Calculated properties

Compound  Symmetry  System  Functional  Remark  Result  observed
PtCu  P4mm, tetragonal  under uniaxial strain of -4.5% in the [100] direction, other dimensions fixed  MEAM (force field)  -  strain energy Es 29.00 meV per atom; axial stress under uniaxial loading (tensile positive) -16.77 GPa  -
MgMnOS  Cm, monoclinic  -  PBE  -  volume per atom 14.0 Å^3/atom  -
NbMoSSe3  P3m1, trigonal  -  rVV10  -  formation energy from the elements -0.75 eV per atom  -
VMoC  I-4m2, tetragonal  -  PET-OMat-S (machine-learned potential)  without LO-TO splitting  highest Γ-point phonon frequency 767 cm⁻¹  -
dyscrasite (Ag3Sb)  Pmm2, orthorhombic  (100) biaxial strain, ε = -2%  PBE  -  volume per atom 20.0 Å^3/atom  unstrained Ag3Sb (Pmm2): volume 18.69 Å³/atom (diffraction)
SbVSe4  -  2D slab, uniaxial strain of +0.8% in the sheet plane, transverse to the shortest primitive vector  PBE  -  work function 5.30 eV  -
Mg4ZrSnO8  P2/m, monoclinic  -  PBEsol  doubtful  hole effective mass (harmonic mean over directions) 1.443 m_0  -
Al7GaN4P4  Pm, monoclinic  applied [010]–[001] shear of +4.5%  PBEsol  -  mean nearest-neighbour (NN) spacing 2.048 angstrom; minimum first-shell distance around N 1.923 angstrom; longest N–X distance (X = first-shell neighbor) 2.135 angstrom  -
Cu2InScO4  P2/m, monoclinic  at the lattice parameters of Cu2InAlO4  PBE  -  calculated energy band gap 1.30 eV  -
cubic K2SnCl6  Fm-3m  +0.75% biaxial strain in the (001) plane  HSE06  -  calculated energy band gap 3.77 eV  -
NaLi5Sb2  P3m1, trigonal  -  PBEsol  -  unit-cell parameter a 4.725 angstrom; c-axis length 8.676 angstrom; mass per unit volume 2.981 g/cc; mean nearest-neighbour (NN) spacing 2.763 angstrom  -
ScBN2  R3m, rhombohedral  at the lattice parameters of InBN2  PBE  -  calculated min. direct gap 2.545 eV  -
tetragonal perovskite PbTiO3  -  under uniaxial strain of +4.5% in the [110] direction, other dimensions fixed  GW (G₀W₀@LDA)  -  calculated min. direct gap 3.565 eV  -
HfZr2WBr12  R-3m, rhombohedral  -  LDA  -  volume per atom 33.7 Å^3/atom  -
Mg4SnSiO8  F-43m, cubic  -  PBE0  -  calculated energy band gap 5.70 eV  -
YLaAl2O6  P21/c  -  HSE06@PBE  -  calculated min. direct gap 5.032 eV  -
LiAgCO3  P1  P1 order with 50% unlike pairs  PBEsol  -  E_rel (reference: P21 ordering, 67% unlike pairs) 11.74 meV per atom  -
MgSiAs2  R-3m, rhombohedral  (0001) biaxial strain, ε = +2%  PBEsol  -  volume per atom 19.1 Å^3/atom  -
PbSnSSe  Pmm2, orthorhombic  applied [010]–[100] shear of +3%  PBE  without LO-TO splitting  highest Γ-point phonon frequency 150 cm⁻¹  -
LaMnAg2  P4/mmm, tetragonal  -  r²SCAN  -  electronic density of states near the Fermi level (within about 0.2 eV) 0.594 states/eV per atom; average electron speed at the Fermi level 4.688 10⁵ m/s; near-EF spin polarization -13.50 %; largest atomic spin magnetic moment 4.146 μ_B  -
FeBr2  -  2D slab, +2% in-plane biaxial strain  LDA  -  net spin moment 1.33 μB/atom  -
In4P2AsSb  R3m  -  PBE  -  formation energy from the elements -0.17 eV per atom  -
GeBi2Te4  -  2D slab, uniaxially strained by -1% along a shortest lattice vector  PBEsol  -  VBM depth below vacuum 5.10 eV  -
Pt2CoNiAl4  P4/mmm, tetragonal  -  PET-OMat-S (machine-learned potential)  -  formation energy from the elements -0.77 eV per atom  -
ScTaO4  Cmmm, orthorhombic  -  WC  -  formation energy from the elements -3.39 eV per atom  -
FeNiB2  Amm2, orthorhombic  (001) biaxial strain, ε = -0.5%  PBEsol  -  unit-cell parameter a 2.976 angstrom; lattice constant b 2.840 angstrom; c-axis length 7.299 angstrom; mass per unit volume 7.329 g/cc; mean nearest-neighbour (NN) spacing 1.953 angstrom; minimum first-shell distance around Fe 2.097 angstrom  -
Sn3GeO8  Cmmm, orthorhombic  -  MACE-MPA-0 (machine-learned potential)  -  formation energy from the elements -1.79 eV per atom  -
InAl3O6  R-3, rhombohedral  R3 configuration, 12% heteroatomic pairs  MACE-MPA-0 (machine-learned potential)  -  volume per atom 9.8 Å^3/atom  -
Hf3N4  I-43d, cubic  -  PBEsol  -  incompressibility 136 GPa  Hf3N4 (cubic (c-Hf3N4), I-43d): bulk modulus 227 GPa
CaPb2AsBi  P3m1, trigonal  -  PBEsol  -  mass per unit volume 7.773 g/cc; mean nearest-neighbour (NN) spacing 3.059 angstrom; unit-cell parameter a 5.082 angstrom; c-axis length 7.054 angstrom; Pb-site bond distance averaged over the first neighbor shell 3.240 angstrom  -
KLuS2  R-3m, rhombohedral  -  LDA (VWN)+SOC  -  hole effective mass (harmonic mean over directions) 0.479 m_0  -
CdZnS2  P6_3mc, hexagonal  -  PBEsol  -  calculated energy band gap 1.28 eV  -